First-principles data

## CdSnO₂, 2D form, in the PbSnO₂ lattice
DFT-PBEsol results
ionization potential (IP): 4.3 eV

## ordered Zr₀.₅Hf₀.₅SeTe, 2D form
DFT (LDA) results
remark: doubtful
vacuum work function: 5.0 eV

## orthorhombic CuInPI in I2₁2₁2₁
DFT (LDA) results
remark: without LO-TO splitting
highest phonon wavenumber at q = 0 (without LO–TO splitting): 377 cm^-1

## Si3CGe2 in Imm2
DFT-r2SCAN results
mean density of states in a window of roughly ±0.2 eV centred on E_F: 0.068 states/eV per atom

## CdSn₃O₄, 2D form, uniaxial strain ε_yy = -1%, y in-plane and ⊥ shortest lattice vector
GLLB-SC results
calculated electronic band gap: 3.4 eV

## rhombohedral LaBiFe₂O₆ in R3, (0001) plane strained biaxially by +2%
mBJ results
calculated electronic band gap: 2.2 eV
measured: unstrained LaBiFe2O6 (orthorhombic perovskite, Pnma): band gap = 2.17 eV (ceramic, UV-Vis-NIR diffuse reflectance)

## cubic strontium tin oxide in Pm3̄m
DFT-PBEsol results
calculated electronic band gap: 1.4 eV
measured: SrSnO3 (orthorhombic, Pnma): optical gap = 3.88 eV (powder, UV-Vis reflectance)

## ZrTiSi2 in Pmn21, +1% biaxial strain in the (001) plane
MACE-MPA-0 (machine-learned potential) results
atomic volume: 16 Å3/atom

## rhombohedral ordered Ge₀.₂Si₀.₈C in R3m
DFT-PBE results
ρ: 3.756 g cm⁻³
average nearest-neighbor distance ⟨d_NN⟩: 1.900 Å
lattice constant a: 3.129 Å
lattice constant c: 38.33 Å
average nearest-neighbor distance at the 4-coordinate Ge site: 1.957 Å

## rhombohedral InGaNAs in R3m, (112̄0) plane strained biaxially by +2%
MS2 results
mean density of states in a window of roughly ±0.2 eV centred on E_F: 0.336 states/eV per atom

## TiHf2NbO8 in Cmmm, +2.4% biaxial strain in the (001) plane, other dimensions held
DFT-PBEsol results
largest atomic spin magnetic moment: 0.515 Bohr magnetons
strain energy: 18.04 meV per atom
avg. in-plane stress (+ = tension): 10.13 GPa

## tetragonal NaMnVF₆ in P4₂nm, biaxially strained by +1% in the (001) plane, cell otherwise fixed
DFT-r2SCAN results
remark: doubtful
strain energy: 0.835 meV per atom

## PbHgS2 in R3m
PET-OMat-S (machine-learned potential) results
E_f: -0.2 eV/atom

## trigonal Ti₅TaAl₂C₄ in P3m1, (0001) plane strained biaxially by +1.2%
revTPSS results
mean density of states in a window of roughly ±0.4 eV centred on E_F: 0.321 states/eV per atom

## cubic ordered Sc₀.₅Ga₀.₅N in Fd3̄m
PET-OMAD-S (machine-learned potential) results
total energy with respect to the R3̄m-ordered phase: 5.453 meV per atom

## rhombohedral ordered AlP₀.₂As₀.₄Sb₀.₄ in R3m
DFT-PBE results
E_f: -0.4 eV/atom

## monoclinic Sn₃Te₂ in P2₁/m
DFT-PBE results
calculated electronic band gap: 0.0 eV

## chalcopyrite magnesium silicon nitride in I4̄2d, -0.5% strain applied along the [001] axis
SCAN results
remark: doubtful: the differences between the cells may be largely numerical noise or rounding
directional harmonic mean hole mass ⟨1/m_h*⟩⁻¹: 1.443 m0

## monoclinic InBAl₂Sb₄ in Pm
DFT (LDA) results
arithmetic mean of the Voigt and Reuss shear moduli: 31.72 GPa
modulus of elasticity (Hill average): 81.04 GPa

## cubic RuCoNi₂ in F4̄3m, in the FeCoNi₂ lattice
optB88-vdW results
magnetic moment per atom: 0.8 μB/atom

## SnMoS4 in P3m1
DFT (LDA) results
mean density of states in a window of roughly ±0.2 eV centred on E_F: 0.238 states/eV per atom

## monoclinic ordered Sn₀.₂₅Si₀.₂₅Ge₀.₅ in Pm, (100) plane strained biaxially by -1.5%
GFN1-xTB (tight binding) results
atomic volume: 25 Å3/atom

## ZrGeTe in P4/nmm, -2.4% uniaxial strain along [001]
PBE+D3(BJ) results
lattice constant a: 3.870 Å
lattice constant c: 8.289 Å
ρ: 7.798 g cm⁻³
average nearest-neighbor distance ⟨d_NN⟩: 2.839 Å
minimum first-shell coordination distance d_min of Te: 2.939 Å
maximum distance from Te to its first-shell neighbors: 3.378 Å
measured: unstrained ZrGeTe (tetragonal ZrSiS-type (PbFCl-type), P4/nmm): a = 3.867, c = 8.579 Å (single crystal, 300 K, single-crystal X-ray diffraction); unstrained ZrGeTe (tetragonal, P4/nmm): density = 7.51 g/cm³ (directly measured, not X-ray)

## tetragonal CsP₄F₁₃ in I4̄
DFT-PBEsol results
directional harmonic mean hole mass ⟨1/m_h*⟩⁻¹: 3.785 m0
elastic stiffness constant C11: 9.05 GPa
elastic stiffness constant C12: 7.94 GPa
elastic stiffness constant C13: 5.72 GPa
elastic stiffness constant C33: 11.56 GPa
elastic stiffness constant C44: 3.03 GPa

## CuSnO2 in I4mm
DFT-PBE results
remark: doubtful
average nearest-neighbor distance at the 4-coordinate Cu site: 2.032 Å

## beta-antimony sesquioxide, (010) plane strained biaxially by +1%
DFT-PBEsol results
lattice constant a: 4.979 Å
b-axis lattice constant: 12.34 Å
lattice constant c: 5.462 Å
ρ: 5.770 g cm⁻³
average nearest-neighbor distance ⟨d_NN⟩: 2.023 Å
minimum first-shell coordination distance d_min of Sb: 2.014 Å
measured: Sb2O3 (beta, orthorhombic valentinite, Pccn): a = 4.891, b = 12.43, c = 5.406 Å (20 K, powder neutron diffraction, on the paper's own axes); unstrained Sb2O3 (valentinite, Pccn): density = 5.76 g/cm³

## trigonal InGaAlAs₃ in P3m1
DFT-r2SCAN results
effective mass of electrons: 0.06 m0

## orthorhombic titanium orthosilicate (TiSiO₄) in Pnc2, (001) plane strained biaxially by -3%
PBE0 results
calculated E_g (direct): 5.290 eV

## rhombohedral SrAl₂HfO₆ in R32
HSE06@PBE results
calculated E_g (direct): 5.648 eV

## NaLiBi2O6 in R3
MACE-MPA-0 (machine-learned potential) results
elastic stiffness constant C44: 9.09 GPa
Poisson's ratio (Hill): 0.298
polycrystalline longitudinal sound velocity: 3.375 km s⁻¹
isotropic aggregate V_S: 1.812 km s⁻¹
θ_D from the mean sound velocity: 248.5 K

## trigonal HfSi₅C₃Ge₃ in P3m1
DFT-PBE results
remark: doubtful: it includes the strain energy of another functional's geometry
E_f: 0.1 eV/atom

## hexagonal ReSeTe in P6̄m2
PBE+D3(BJ) results
mean density of states in a window of roughly ±0.2 eV centred on E_F: 0.874 states/eV per atom
spin polarisation of the electronic states near the Fermi level: 11.35 %
largest atomic spin magnetic moment: 0.463 Bohr magnetons